According to LDA, Ga$_{2}$Si$_{4}$O$_{11}$ (P$\bar{1}$, no. 2) has a mean electron effective mass of 0.50 electron masses. According to LDA, BaSbO$_{3}$ (R3, no. 146) has a computed band gap of 2.4 eV. When BaSbO3 (breathing-distorted cubic perovskite, Fm-3m) is measured, the smallest direct gap is 2.54 eV (powder, 300 K, diffuse reflectance spectroscopy). According to HSE06, Lu$_{2}$Ba$_{3}$O$_{7}$ (I4/mmm, no. 139) has a density of states within about 0.4 eV of the Fermi level of 0.677 states/eV per atom. According to PBEsol, AlGa$_{2}$NP$_{2}$ (Imm2, no. 44) has a formation energy of -0.4 eV per atom. According to PBEsol+SOC, copper sulphate (CuSO$_{4}$) (I$\bar{4}$, no. 82) (keeping the AgSO$_{4}$ lattice) has a largest spin moment on one atom of 0.615 μB and a largest orbital moment on one atom, in size of 0.131 μB. In the lab, unstrained CuSO4 (Pnma) shows an ordered moment of 0.83 μB (for Cu, 4.2 K). At the optB86b-vdW level, AlLuCdSe$_{3}$Te (P1, no. 1) shows a mean electron effective mass of 0.22 electron masses. According to PBEsol, Al$_{5}$NbTaTi (P4/mmm, no. 123) has a bulk modulus of 132 GPa. According to PBEsol, AlInO$_{3}$ (R$\bar{3}$, no. 148) (keeping the GaAlO$_{3}$ lattice) has a computed band gap of 3.6 eV. According to PBEsol+D3, AuBa$_{2}$P (Fm$\bar{3}$m, no. 225) has a mean electron effective mass of 0.12 electron masses. At the r²SCAN level, AlB2N3 (Imm2) (-1% uniaxial strain along [010]) shows a lattice constant a of 2.724 Å, a lattice constant b of 8.094 Å, a lattice constant c of 3.931 Å, a density of 3.473 g/cm³, a mean distance to the nearest neighbour of 1.608 Å and a shortest distance from Al to its first shell of neighbours of 1.818 Å. At the BLYP+D3 level, Sr2LuBiO6 (Fm-3m) shows a highest zone-centre vibration of the computed cell of 699.4 cm⁻¹. According to r²SCAN, HfSr$_{2}$O$_{4}$ (Pbam, no. 55) ((001) in-plane biaxial strain of -3%) (remark: without LO-TO splitting) has a highest zone-center phonon frequency of 672 cm⁻¹.